| formula | space group | case | measured | functional | electronic band gap from the PBE functional revised for solids (PBEsol) [eV] |
|---|---|---|---|---|---|
| GeSiO4 | R3 | compare: mixture | - | DFT-PBEsol | 4.44 |
| mixed-valence perovskite CsAuBr3 | - | compare: elements | optical gap 1.6 eV (distorted perovskite, optical reflectivity) | DFT-PBEsol | 0.38 |
| solid hydrogen peroxide (H2O2) | - | compare: mixture | - | DFT-PBEsol | 4.58 |
| KCaO6(O2) | I-4c2 | compare: mixture | - | DFT-PBEsol | 0.56 |
| titanium tantalum nitride (TiTa4N5) | P63/mmc | compare: mixture | - | DFT-PBEsol | 0.00 |
| strontium copper arsenide (SrCuAs) | P63/mmc | compare: mixture | - | DFT-PBEsol | 0.00 |
| Li2GeO3 | Cmc21 | compare: structure | optical gap 6.0 eV | DFT-PBEsol | 3.69 |
| Hf3Ni3Sb4 | I-43d | compare: mixture | - | DFT-PBEsol | 0.56 |
| Pb2Fe(CN)6 | P-3 | compare: mixture | - | DFT-PBEsol | 3.36 |
| lithium bismuth iron oxide (Li2BiFe3O8) | P4332 | compare: mixture | - | DFT-PBEsol | 0.00 |
| Hf2W2SiH5 | P4/nmm | compare: mixture | - | DFT-PBEsol | 0.00 |